First-principles data

Within PET-OMAD-S (machine-learned potential), CaAg2La (Fm-3m) is found to have a compression modulus of 48 GPa.
SbSBr (C2/m) (8 GPa) was studied in MACE-MPA-0+D3(BJ) (machine-learned potential), where its mean atomic volume equals 22.4 Å³ per atom. In the lab, SbSBr (Pnma) at ambient pressure shows a volume of 26.75 Å³/atom (diffraction).
WNb2VC4 (Pmm2) was studied in SevenNet-l3i5 (machine-learned potential) (remark: without LO-TO splitting), where its highest Γ-point phonon frequency equals 742 1/cm.
P2Te5 (C2/m) was studied in r²SCAN+D3(BJ), where its mean distance d_avg of the 3 nearest atoms from the P site equals 2.571 Å.
Within LAK, CrMoSi4C6 (P3m1) (remark: doubtful: it includes the strain energy of another functional's geometry) is found to have a heat of formation of 0.07 eV atom⁻¹.
TiSiO4 (Cmmm) was studied in DFT (PBEsol) (remark: doubtful), where its ε(0) equals 127.2. Measurements on Ti0.5Si0.5O2 (alloy) find a static permittivity of 23 (sol-gel film calcined at 600 C, 0.5 kHz to 13 MHz, approximate).
w-AlN was studied in hybrid DFT (HSE06), where its calculated E_gap equals 5.62 eV. As measured, it has a band gap of 6.23 eV (wurtzite).
Ba2AgCu2 (R-3m) was studied in DFT (r2SCAN), where its mass density equals 5.072 g/cm^3, its average distance from each atom to its closest neighbor equals 2.801 Å, its lattice parameter a equals 4.479 Å, its lattice parameter c equals 28.81 Å and its mean distance d_avg of the 6 nearest atoms from the Ag site equals 2.628 Å.
Hf5Cd (P4/mmm) (under uniaxial strain of -1% in the [100] direction) was studied in AM05, where its N(E) within ~0.2 eV of EF equals 1.127 states/eV per atom, its E_strain equals 0.765 meV/atom and its uniaxial stress σ (positive in tension) equals -1.171 GPa.
WNi2 (Immm) ((001)-plane biaxial strain: +2%) was studied in OFR2, where its N(E) within ~0.2 eV of EF equals 0.619 states/eV per atom and its Fermi velocity averaged over the Fermi surface equals 4.185 10⁵ m/s.
Within rVV10, Hf2VSSe5 (P3m1) is found to have an elastic stiffness constant C13 of 15.53 GPa, an elastic stiffness constant C33 of 43.36 GPa, an elastic stiffness constant C44 of 12.21 GPa, a largest single-site spin moment (m_max) of 1.284 μB and a Poisson's ratio from the Hill-averaged bulk and shear moduli of 0.259.
KOsF6 (R-3m) was studied in r²SCAN+D3(BJ), where its heat of formation equals -2.40 eV atom⁻¹.